Formula & Symmetry & System & Method & Result & experiment \\
\hline
Ta4WTiC6 & C2/m, No. 12 & +1.2% isotropic strain within the (100) plane & r2SCAN meta-GGA & lattice parameter a 5.391 Å; b-axis lattice constant 9.508 Å; lattice parameter c 5.490 Å; ρ_calc 12.89 g/cc; mean NN distance 2.211 Å; d_min(W–first shell) 2.221 Å & - \\
ordered Si1.5Ge0.5C & Cm, No. 8 & -2.4% isotropic strain within the (001) plane & DFT (PBEsol) & lattice parameter a 14.19 Å; b-axis lattice constant 3.058 Å; lattice parameter c 7.202 Å; ρ_calc 3.951 g/cc; mean NN distance 1.964 Å; d_min(C–first shell) 1.862 Å & - \\
Ni20B6Sn3 & Fm-3m, No. 225 & [111] axis strained uniaxially by +1.5% & r2SCAN meta-GGA & lattice parameter a 10.61 Å; ρ_calc 8.884 g/cc; mean NN distance 2.136 Å; d_min(Ni–first shell) 2.066 Å; longest Ni bond length in the first coordination shell 2.138 Å; mean ε_trans -0.469 % & unstrained Ni20B6Sn3 (Fm-3m): a = 10.598 Å (diffraction) \\
SnMoSe4 & Pmma, No. 51 & external pressure of 2 GPa & rVV10 & lattice parameter a 11.67 Å; b-axis lattice constant 3.524 Å; lattice parameter c 6.833 Å; ρ_calc 6.270 g/cc; mean NN distance 2.601 Å; mean Sn-site bond distance (CN = 6) 2.892 Å & - \\
CrMoN2 & P-3m1, No. 164 & -1% isotropic strain within the (0001) plane & DFT (PBEsol) & lattice parameter a 2.738 Å; lattice parameter c 5.382 Å; ρ_calc 8.360 g/cc; mean NN distance 2.045 Å; d_min(Mo–first shell) 2.143 Å; longest Mo bond length in the first coordination shell 2.143 Å & - \\
ZrMoC2 & P4/mmm & +1.5% biaxial strain in the (001) plane & r2SCAN meta-GGA & lattice parameter a 3.260 Å; lattice parameter c 4.466 Å; ρ_calc 7.390 g/cc; mean NN distance 2.233 Å; d_min(C–first shell) 2.233 Å; longest C bond length in the first coordination shell 2.305 Å & - \\
Pb3CdSn2S6 & Cmmm, No. 65 & -1.5% isotropic strain within the (100) plane & r2SCAN meta-GGA & lattice parameter a 5.902 Å; b-axis lattice constant 17.15 Å; lattice parameter c 5.786 Å; ρ_calc 6.599 g/cc; mean NN distance 2.778 Å; d_min(Pb–first shell) 2.834 Å & - \\
MnCoNiF6 & P42nm, No. 102 & - & PBE+U & lattice parameter a 4.814 Å; lattice parameter c 9.625 Å & - \\